Ni1 Pd1 Si2 (Pmn2₁, No. 31), ε_biax = -1.2% in the (010) plane | PBEsol | a-axis lattice constant: 3.357 Å | cell parameter along the b axis: 5.424 Å | c lattice constant: 5.751 Å | theoretical density: 7.017 g/cm3 | average nearest-neighbor distance: 2.324 Å | shortest Ni nearest-neighbour distance: 2.317 Å
ordered Si₀.₅Sn₀.₅ (R3m, No. 160) | PBEsol (remark: without LO-TO splitting) | highest Γ-point phonon frequency: 442 cm^-1
N2 Sc1 Y1 (P4/mmm, No. 123), ε = +1.6% along [110], all other strain components zero | PBE (remark: without LO-TO splitting) | highest Γ-point phonon frequency: 511 cm^-1
MgHfSb2 (R-3m) | AM05 | mean density of states in a window of roughly ±0.2 eV centred on EF: 0.322 states/eV per atom | Fermi velocity averaged over the Fermi surface: 6.115 10⁵ m/s
KNaBeF4 (P63) | HSE06@PBE | calculated bandgap energy: 8.5 eV
Mo1 S7 Se1 W3 (P3m1, No. 156), ε_biax = +2% in the (0001) plane | r2SCAN+D3(BJ)-ATM | calculated bandgap energy: 0.2 eV
ScGaAl2N4 (Cm) | PBE | shortest Al nearest-neighbour distance: 1.889 Å | longest Al–X distance (X = first-shell neighbor): 1.979 Å
MAX-phase V₂GaN, uniaxially strained by -1% along [0001] | AM05 | mean density of states in a window of roughly ±0.2 eV centred on EF: 0.759 states/eV per atom
Co1 Cu1 Ti2 (P4/mmm, No. 123) | PBEsol | lowest q = 0 optical phonon frequency ν_opt (minus sign if imaginary): -60.63 cm^-1
Cu1 O4 Y2 (I4/mmm, No. 139), under 4 GPa pressure | MS2 (remark: doubtful) | mean density of states in a window of roughly ±0.2 eV centred on EF: 0.093 states/eV per atom
Mo3 S1 Se5, isolated sheet, isotropic in-plane strain of -0.75% | CHGNet 0.3.0+D3(BJ) (machine-learned potential) | strain energy: 1.723 meV atom⁻¹ | average in-plane stress (tensile positive): -1.185 N/m
strontium lanthanum gallate (I4mm, No. 107), +1.5% biaxial strain in (110), no Poisson relaxation | vdW-DF-cx | calculated bandgap energy: 3.4 eV
Al1 Pd2 Si2 (P3̄m1, No. 164) | PW91 | formation enthalpy: -0.3 eV per atom
Cl12 Ga1 K4 Ta1 (R3̄m, No. 166) | PBEsol | formation enthalpy: -1.6 eV per atom
indium(II) telluride, isolated sheet | HSE06 | calculated minimum direct band gap: 2.466 eV
antifluorite dimagnesium plumbide, uniaxially strained by -3% along [001] | PBE | cell volume per atom: 27 Å³ per atom; vs measured: unstrained Mg2Pb (Fm-3m): volume = 26.38 Å³/atom (293 K, diffraction)